First-principles data

Li₂HfTeO₆ in #146
functional: G₀W₀@r2SCAN
calculated band gap by G0W0: 5.95 eV
observed: band gap = 3.98 eV (powder)

Sc₂InSe₄ in #12
functional: r2SCAN
density: 4.81 g/cm³
energy above competing phases: 71 meV/atom
cohesive energy: 4.47 eV/atom

Tm₃S₄ in #65
functional: r2SCAN
volume: 22.7 Å³ per atom

BaBiO₂Cl in #63
functional: r2SCAN+rVV10
volume: 21.6 Å³ per atom

ordered Hg₀.₂₅Zn₀.₇₅Se in #31
functional: HSEsol
calculated least direct gap: 1.61 eV
calculated band gap with spin-orbit coupling: 1.49 eV
density: 6.24 g/cm³
energy above competing phases: 8 meV/atom

Ge2Te3 in P-31m
functional: r2SCANh
net magnetic moment: 0.00 μB per atom

KBa₃Mg₈(PO₄)₈ in #2
functional: r2SCAN0
calculated band gap: 0.54 eV

ScZr₂Ni₂ in #12
functional: r2SCAN
energy of the cheapest swap of two unlike atoms: 0.08 eV